[DFT-PBE] perovskite BaZrS3 (No. 62): cell length a = 7.166 angstrom, b lattice parameter = 10.036 angstrom, unit-cell edge length c = 7.034 angstrom; vs experimental value: a = 7.06, b = 9.981, c = 7.025 Å (on the paper's own axes)
[r2SCAN+D3] MgAl2O4 spinel (Fd-3m): C33 = 287 GPa, C44 = 156 GPa, C66 = 156 GPa; vs experimental value: C44 = 154 GPa (spinel, single crystal, 298 K, adiabatic)
[DFT-HSE06] alpha-BeBr2: cell length a = 6.450 angstrom, b lattice parameter = 11.803 angstrom, unit-cell edge length c = 5.561 angstrom; vs experimental value: a = 5.569, b = 10.405, c = 5.543 Å (diffraction, on the paper's own axes)
[rVV10] Heusler Co2TiSn: magnetization M = 0.50 μB/atom; vs experimental value: saturation moment per atom = 0.5 μB (L2_1 Heusler)
[PBE+D3] tetragonal TlInSe2 (No. 140): cell length a = 8.035 angstrom, unit-cell edge length c = 6.868 angstrom; vs experimental value: a = 8.075 Å
[B3LYP] α-GeS: calculated direct band gap = 2.60 eV; vs experimental value: smallest direct gap = 1.6 eV (single crystal, room-temperature absorption)
[revPBE+D3] wolframite-type MnMoO4 (No. 13) (remark: D3 may have made this false): Mn spin moment = 3.75 Bohr magnetons
[HSE06+D3] brucite Mg(OH)2: B0 = 61 GPa; vs experimental value: bulk modulus = 46 GPa (Brillouin scattering)